DFT results

Formula & Symmetry & System & Method & Mean atomic volume [Å3/atom] & measured \\
\hline
La$_2$SSe$_2$ & Immm, orthorhombic & - & PET-MAD-S 1.6+D3(BJ) (machine-learned potential) & 33 & - \\
Ca$_2$Cl$_3$F & Pmn2$_1$, orthorhombic & - & PET-MAD-S 1.6 (machine-learned potential) & 21 & - \\
TlHSe & P$\bar{1}$, triclinic & - & r2SCAN+D3(BJ) & 26 & - \\
Mg$_2$GeO$_4$ (magnesium orthogermanate) & Imma, orthorhombic & +2% uniaxial strain along [001] & r2SCAN & 10 & unstrained Mg2GeO4 (Fd-3m): volume = 10.01 Å³/atom (diffraction) \\
SnCuSr & P4/nmm, tetragonal & - & PBEsol & 25 & - \\
NbTaVC$_3$ & P4mm, tetragonal & - & PBEsol & 10 & - \\
Cd$_5$Se$_3$Te$_2$ & R3m, rhombohedral & - & r2SCAN & 31 & - \\
AlInTe$_2$ & R$\bar{3}$m, rhombohedral & - & r2SCAN & 29 & - \\
CuAgBa$_2$ & R3m, rhombohedral & - & HISS & 41 & - \\
BiSbAs$_2$ & R3m, rhombohedral & - & LDA & 27 & - \\
Al$_4$GaP$_2$As$_3$ & Imm2, orthorhombic & - & PET-MAD-S 1.6 (machine-learned potential) & 22 & - \\
Ti$_4$SiN$_3$ & R$\bar{3}$m, rhombohedral & - & PBEsol & 11 & - \\
rock-salt indium monoselenide & - & +2% uniaxial strain along [001] & PET-OMAD-S (machine-learned potential) & 25 & - \\
AlNi$_4$Ru$_2$Ge$_5$ & I4/mmm, tetragonal & - & SevenNet-0 (machine-learned potential) & 13 & - \\
HfSe$_5$ & Cmcm, orthorhombic & - & SCAN+rVV10 & 26 & - \\
GaCl (gallium monochloride) & Cmcm, orthorhombic & -0.8% uniaxial strain along [001] & optB88-vdW & 26 & - \\